Computed values

* RbB2AsO6 [No. 33], (120) face: r2SCAN meta-GGA (remark: perhaps lowered by a distortion) surface energy σ 0.47 J/m^2
* Na3AuB3H3 [Im-3]: r2SCAN meta-GGA minimum plasma frequency over polarization directions 1.67 eV, intermediate-to-maximum principal plasma frequency ratio 1, solar absorptance of a flat surface 63 %, visible light transmittance of a film 200 nm thick 3 %, plasmonic FOM (−Re ε/Im ε) at 555 nm 0.45, reflectance (555 nm) 31 %
* LuBiTe3 [Fddd]: r2SCAN meta-GGA magnetization M 0.00 μ_B/atom
* LuHf3Be4Ge3Si [No. 187]: GGA-PBEsol bulk resistivity at room temperature 15.6 μΩ cm
* layered LiNbO2: r2SCAN+rVV10 volume per atom 9.4 A^3/atom [measured: volume = 9.66 Å³/atom (diffraction)]
* lithium cobalt silicide Li3Co4Si8 [No. 221]: GGA-PBEsol incompressibility 153 GPa
* potassium sodium nickel oxide K3Na3Ni4O8 [No. 1]: r2SCAN+U ρ 3.36 g cm⁻³
* yttrium nickel beryllium silicide Y2NiBe2Si [No. 25]: r2SCAN meta-GGA ρ 4.55 g cm⁻³, decomposition energy ΔEd (compound minus competing phases) 120 meV atom⁻¹, cohesive energy 4.62 eV/atom, density of states at the Fermi level 0.55 per eV per atom
* tantalum tungsten boride Ta5W4B2 [No. 59]: r2SCAN meta-GGA volume per atom 14.7 A^3/atom
* hexagonal ZnS: HSE06 hybrid DFT formation enthalpy -0.97 eV/atom [measured: ZnS (F-43m): formation enthalpy = -206.1 kJ/mol]
* 2H-MoS2 [P63/mmc]: r2SCAN+D4 magnetization M 0.00 μ_B/atom
* Ba4Zr3TeO12 [No. 229]: r2SCAN meta-GGA ρ 6.25 g cm⁻³, decomposition energy ΔEd (compound minus competing phases) 77 meV atom⁻¹, cohesive energy 6.22 eV/atom
* Ge4Mo3N9 [No. 194]: r2SCAN meta-GGA calculated E_gap 0.00 eV
* Ca2CdBi2 intermetallic [No. 6], non-spin-polarized: r2SCAN+rVV10 ρ 6.61 g cm⁻³, cohesive energy 2.96 eV/atom
* platinum tin oxide PtSn2O6 [No. 136], temperature: 300: HSE06 hybrid DFT κL along the highest-κL direction (BTE, HSE06, 300 K) 54.20 W/mK, directionally averaged lattice thermal conductivity κL of the isotopically pure crystal at 300 K from the HSE06 phonon BTE 43.21 W/mK, τ_4ph⁻¹/τ_tot⁻¹ for heat-carrying phonons at T = 300 K (HSE06, Boltzmann equation) 4.3 %, cutoff MFP giving half of the total lattice thermal conductivity at 300 K by the BTE with the HSE06 hybrid functional 117.4 nm, BTE-calculated a-axis lattice thermal conductivity κL at T = 300 K at the HSE06 level 34.81 W/mK, HSE06 phonon thermal conductivity in the b direction at 300 K from Boltzmann transport theory 34.81 W/mK
* CoGa4 intermetallic [No. 166]: r2SCAN meta-GGA incompressibility 78 GPa
* Hf2ZrO3N2 [No. 63], wavelength: 248, thickness: 2000, diameter: 50, bias: 3, gap: HSE06, bands: semilocal: a photodiode's simulation (drift-diffusion, with HSE06's gap and AMSET on r2SCAN's bands) photodiode 3 dB bandwidth 3.96 GHz, QE at 248 nm 100 %, efficiency-bandwidth product 3.96 GHz, saturation photocurrent density 441.1 A/cm²
* KBa11Ru3OsH24O3F [Pm]: r2SCAN meta-GGA calculated E_gap 2.47 eV
* barium aluminum hafnium oxide Ba3Al2HfO8 [No. 164]: r2SCAN meta-GGA volume per atom 15.1 A^3/atom
* copper tantalum niobium telluride Cu6TaNbTe8 [No. 216], temperature: 300: Boltzmann equation in r2SCAN average κL at 300 K (BTE, r2SCAN) 4.39 W/mK, worst-direction phonon thermal conductivity kph at 300 K (Boltzmann transport, r2SCAN) 4.39 W/mK, highest-to-lowest directional ratio of lattice thermal conductivity κl at 300 K obtained by solving the BTE with r2SCAN force constants 1.00, average relative linewidth ⟨Γ/ω⟩ at 300 K from the r2SCAN phonon Boltzmann equation 1.13 %, proportion of κL due to wave-like phonon tunnelling at 300 K (Boltzmann equation, r2SCAN) 1.55 %
* Cs2InHfV3O12 [No. 198]: r2SCAN+U shear modulus 39 GPa, elastic modulus (E) 97 GPa
* palladium phosphide PdP2 [No. 205], temperature: 600, bands: hse06, doping: 21: Boltzmann transport at a constant relaxation time (r2SCAN's bands fitted to HSE06's, with spin-orbit coupling) Seebeck coefficient at 600 K and an electron concentration of 10²¹ cm⁻³ in the constant relaxation time approximation -112 μV K⁻¹, conductivity mass for n-type doping of 10²¹ cm⁻³ at 600 K 0.64 m0, Nv*K* at 600 K for an electron density of 10²¹ cm⁻³ 5.8, peak thermoelectric power factor (PF) for electrons at 600 K with a constant relaxation time of 10 fs 55.6 μW/(cm K²), best-axis power factor S²σ at optimal electron doping at 600 K for a relaxation time of 10 fs 55.6 μW/(cm K²), n-type power factor anisotropy at 600 K (best-axis peak over worst-axis value at the same doping) 1.0
* CaGa2O4 [Pna21]: r2SCAN meta-GGA volume per atom 13.0 A^3/atom [measured: volume = 12.69 Å³/atom (diffraction)]
* nickel vanadium oxide Ni11V2O16 [No. 8]: r2SCAN+U volume per atom 9.8 A^3/atom